DFT results

rVV10 predicts that trigonal IrI3 (P-31m, trigonal) has a second-order elastic constant C11 of 58.88 GPa, a second-order elastic constant C12 of 19.93 GPa, a second-order elastic constant C13 of 7.48 GPa, a second-order elastic constant C33 of 22.93 GPa and a second-order elastic constant C44 of -0.04 GPa.

hybrid DFT (HSE06) gives CuMoF6 (P63/mmc) a magnetic moment per atom of 0.12 μ_B/atom.

MACE-MPA-0 (machine-learned potential) predicts that hexagonal Sc3CoCd (P63/mmc, hexagonal) has a cell volume per atom of 21.1 Å³ per atom.

B3LYP gives tetragonal Sn2ZrO4 (P42/mbc, tetragonal) a calculated band gap of 3.43 eV.

AM05 predicts that Fe3Pt (Pm-3n) (spins parallel) has a cell volume per atom of 12.6 Å³ per atom. Experiment gives Fe3Pt (Pm-3m) a volume of 12.97 Å³/atom (diffraction).

PBEsol+D3 gives orthorhombic BaSr3O3 (Imm2, orthorhombic) (remark: doubtful: it includes the strain energy of another functional's geometry) a relative energy vs. R3m ordering of -2.024 meV atom⁻¹.

MS-PBEl gives orthorhombic MgAl2Se4 (Ama2, orthorhombic) an electron effective mass m* of 0.26 m0.

DFT (r2SCAN) gives monoclinic Sc2In2Al3N7 (Cm, monoclinic) (under uniaxial strain of -2.4% in the [010] direction, other dimensions fixed) an electron effective mass m* of 0.86 m0.